tetragonal Ni₂CuAl (I4/mmm, #139)
functional: HSE06
formation energy from the elements: -0.39 eV per atom
lab value: Ni2CuAl (alloy, Pm-3m): formation enthalpy = -155.6 kJ/mol, or -0.4032 eV/atom (high-temperature direct reaction calorimetry)

tetragonal MnMoAl (P4/nmm, #129)
functional: HSE12
DOS within ~0.2 eV of EF: 0.516 states/eV per atom
VRH shear modulus G: 99.55 GPa
isotropic Young's modulus in the Voigt–Reuss–Hill (VRH) scheme: 252.9 GPa
elastic modulus C11: 350.9 GPa
elastic modulus C12: 52.80 GPa
elastic modulus C13: 141.9 GPa